With PET-OMat-S (machine-learned potential), we obtain for YScB2O6 [R-3] (+3% biaxial strain in the (0001) plane) a strain energy Es of 17.17 meV/atom and an average in-plane stress (tensile positive) of 8.123 GPa.
In the lab, SrTiO3 (perovskite, Pm-3m) at ambient pressure shows a smallest direct gap of 3.75 eV (ellipsometry). With revPBE, we obtain for cubic strontium titanate (P = 4 GPa) a calculated minimum direct band gap of 2.239 eV.
With PBE+U, we obtain for the cesium manganese zinc fluoride CsMnZn3F9 [P-6c2, #188] a formation enthalpy of -2.73 eV atom⁻¹.
Calculations on the potassium tantalum niobium oxide K2TaNbO6 [R3m, #160] (-4.5% (11-20) biaxial strain, out-of-plane dimension fixed) with r2SCAN (remark: doubtful) yield a strain energy Es of 79.34 meV/atom.
Experiment gives CdTe (F-43m) a band gap of 1.45 eV (cubic). Calculations on cadmium telluride with PBEsol yield a calculated minimum direct band gap of 0.473 eV.
With r2SCAN, we obtain for the lanthanum manganese iridium germanide La2Mn3Ir3Ge4 [P2/m, #10] (under biaxial strain of +1.5% in the (001) plane) a net magnetization of 0.76 μB/atom.
Calculations on a sheet of H2ZnO2 (+1% biaxial strain in its plane) with PBEsol yield a strain energy Es of 0.816 meV/atom and an average in-plane stress (tensile positive) of 0.902 N/m.
Calculations on the gadolinium yttrium nitride GdYN2 [P4/mmm, #123] with WC yield a net magnetization of 1.75 μB/atom.
With PBEsol, we obtain for the copper cadmium titanium sulfide Cu2CdTiS4 [I-42m, #121] (under biaxial strain of -1.5% in the (110) plane) a strain energy Es of 2.935 meV/atom and an average in-plane stress (tensile positive) of -1.607 GPa.
Calculations on AgNiCu2Al4 intermetallic [Pmmm, #47] (+4.5% (001) biaxial strain, out-of-plane dimension fixed) with PBE yield a nearest-neighbor distance averaged over all atoms of 2.658 angstrom, a min. Ag–1NN distance of 2.783 angstrom and a longest Ag bond length in the first coordination shell of 3.151 angstrom.
Calculations on InB2AlP4 [Amm2, #38] with r2SCAN yield an average electron effective mass of 0.50 mₑ.
When LiCoO2 (R-3m) is measured, the volume is 8.04 Å³/atom (298 K, diffraction). Calculations on layered LiCoO2 [R-3m] with PBEsol yield an atomic volume of 7.9 A^3/atom.
Calculations on cadmium metaarsenate [P-31m, #162] (lattice parameters set to MnAs2O6 values) with PBEsol yield a calculated Eg of 2.06 eV.
Calculations on the tantalum niobium carbide Ta2NbC3 [Ima2, #46] with LDA yield an atomic volume of 11.7 A^3/atom.
Calculations on an isolated sheet of titanium rhenium sulfide TiReS4 (biaxially strained in plane by +1.5%) with PBEsol yield an E_vac − EF of 5.86 eV.
Calculations on VIrSi2 [Pmc21] (-2% biaxial strain in the (001) plane) with PET-MAD-S 1.6 (machine-learned potential) yield an atomic volume of 13.2 A^3/atom.